Computed values

MgZnTi₂O₆ (R3); DD-r2SCANH with spin-orbit coupling; theoretical band gap: 5.62 eV
BeB₂O₄ (Cc); HSE06; theoretical band gap: 9.77 eV
Bi₃O₃(OH)S (P2₁/m); HSE06; theoretical band gap: 1.77 eV
Ba2HfZrTe6 (Pmc21); HSE06; theoretical band gap: 0.34 eV
dolomite-type BaTi(BO₃)₂; HSE06; theoretical band gap: 4.35 eV
SrAg₄Sb₂ (R3̄m); r2SCAN+rVV10; theoretical band gap: 0.00 eV
AgMnSbBr6 (Pnn2); r2SCAN+U+rVV10; theoretical band gap: 2.32 eV
ZrNi₃ (R3̄m), no spin; r2SCAN; theoretical band gap: 0.00 eV
K₃NbTe₂S₂ (Fmm2); r2SCAN+rVV10; theoretical band gap: 1.59 eV
Y2Mo2O7 (I41/a); r2SCAN+U; theoretical band gap: 0.87 eV
K3OCl (R-3); HSE06; theoretical band gap: 2.42 eV
Lu₂ZrO₃F₄ (Aem2); HSE06; theoretical band gap: 5.96 eV
AgFeO₂ (I4̄m2); r2SCAN+U; theoretical band gap: 1.48 eV; vs measured: AgFeO2 (3-layer polytype, R-3m): optical gap 1.82 eV (powder, diffuse reflectance)
Al2TeS2 (I41md); r2SCAN+rVV10; theoretical band gap: 3.08 eV
KCu4S3 (P4/mmm); HSEsol; theoretical band gap: 0.00 eV; vs measured: band gap 0 eV (metallic, no gap)
LiCuMnS₂ (Fdd2); HSE06; theoretical band gap: 2.97 eV